Calculated properties

NaFeAsO₄ [Pnma] by PBEsol+U (remark: not the ground state) -> highest spin magnetic moment among all atomic sites 3.715 μB
ScCrC₂ [Cmcm] by PBE -> highest spin magnetic moment among all atomic sites 0.000 μB
MnTe (manganese monotelluride) [P6₃/mmc], under +3.38% shear between [0001] and [112̄0] by rSCAN -> highest spin magnetic moment among all atomic sites 4.117 μB; vs lab value: unstrained MnTe (NiAs type, P63/mmc): ordered moment = 5 μB (for Mn)
BaNiAuGa₂ [P4/nmm] by PBE -> highest spin magnetic moment among all atomic sites 0.000 μB
IrMn [P4/mmm], +3% strain applied along the [110] axis by LDA (remark: doubtful) -> highest spin magnetic moment among all atomic sites 0.822 μB, strain energy E_s 13.36 meV/atom
Sr₂FeP₂O₈ [C2/m] by r2SCAN -> highest spin magnetic moment among all atomic sites 3.670 μB
Ti₆CoAs₄ [C2/m] by PBE -> highest spin magnetic moment among all atomic sites 0.000 μB
CdCl2-type nickelous chloride [R3̄m], external pressure of 1.5 GPa by LDA -> highest spin magnetic moment among all atomic sites 1.347 μB; vs lab value: NiCl2 (R-3m) at ambient pressure: ordered moment = 2.11 μB (for Ni)
CuCrS₂ (copper chromium disulfide) [R3m], +2% biaxial strain parallel to (0001), zero out-of-plane strain by LDA -> highest spin magnetic moment among all atomic sites 2.814 μB; vs lab value: unstrained CuCrS2 (R3m): ordered moment = 2.37 μB (for Cr, by neutron diffraction)
Hf2NbVO8 [Cmm2], -3% uniaxial strain along [100] by LDA -> highest spin magnetic moment among all atomic sites 1.612 μB
MnTe2 [Pa-3] by HSE06 -> highest spin magnetic moment among all atomic sites 4.020 μB; vs lab value: ordered moment = 4.28 μB (for Mn, at 4 K)
TlMnF3 [Pm-3m], on the lattice of KMnF3 by PBEsol -> highest spin magnetic moment among all atomic sites 4.450 μB; vs lab value: unstrained TlMnF3 (Pm-3m): ordered moment = 4.9 μB (for Mn, neutron powder diffraction)
MgFeCr₄O₈ [Imm2], -1.5% strain applied along the [100] axis by PBE -> highest spin magnetic moment among all atomic sites 3.422 μB, strain energy E_s 1.601 meV/atom, uniaxial stress (+ tensile, − compressive) -2.955 GPa
Bi₂FeAlO₆ [R3], under +4.5% shear between [11̄00] and [0001] by HSE06 -> highest spin magnetic moment among all atomic sites 4.190 μB
LiCrVO₅ [Pmn2₁] by r2SCAN -> highest spin magnetic moment among all atomic sites 1.900 μB
PrOBr [P4/nmm] by LAK -> highest spin magnetic moment among all atomic sites 1.812 μB
Mo₄MnAs [P4/mcc] by PBE -> highest spin magnetic moment among all atomic sites 0.000 μB
Sr₂FeO₃F [P4/nmm], AFM stacking of FM (001) layers by PBEsol -> highest spin magnetic moment among all atomic sites 3.408 μB, ΔE relative to the FM-initialized calculation 3.02 meV per Fe atom
LiFeF4 [I41/amd] by PBE+U (remark: not the ground state) -> highest spin magnetic moment among all atomic sites 4.486 μB
RbFe₂P₆O₁₈ [P1̄] by PBE+U -> highest spin magnetic moment among all atomic sites 4.390 μB
CoBr2, sheet, +1.5% biaxial strain in its plane by PBE -> highest spin magnetic moment among all atomic sites 2.457 μB
LaFe2GeSi [P4/nmm] by PBE -> highest spin magnetic moment among all atomic sites 2.150 μB
Mn4ZnO8 [C2/m] by PBE -> highest spin magnetic moment among all atomic sites 3.830 μB
VPF [Cmmm] by HSE06 (remark: not the ground state) -> highest spin magnetic moment among all atomic sites 1.845 μB
Hf₃Nb₂Cr₃N₈ [Pm] by HSE06 -> highest spin magnetic moment among all atomic sites 2.338 μB
MnBi₂Te₄, sheet by TPSS -> highest spin magnetic moment among all atomic sites 4.229 μB
CsMnNiF₅ [C2/c] by r2SCAN -> highest spin magnetic moment among all atomic sites 4.590 μB
Mn₅SbCo₂O₁₂ [C2/m] by r2SCAN -> highest spin magnetic moment among all atomic sites 3.860 μB
InSbNi₂O₆ [R3], (0001) biaxial strain, ε = -1% by r2SCAN -> highest spin magnetic moment among all atomic sites 1.595 μB; vs lab value: InSbNi2O6 (R3): ordered moment = 1.89 μB (for Ni, at 1.7 K, by neutron diffraction, on a powder)
LiSrTiH₆ [F4̄3m], -3% strain applied along the [111] axis by r2SCAN -> highest spin magnetic moment among all atomic sites 0.804 μB
FeZnO₂ [C2/m] by LDA (remark: not the ground state) -> highest spin magnetic moment among all atomic sites 3.370 μB
GdLaPd₄ [F4̄3m] by PBEsol -> highest spin magnetic moment among all atomic sites 6.766 μB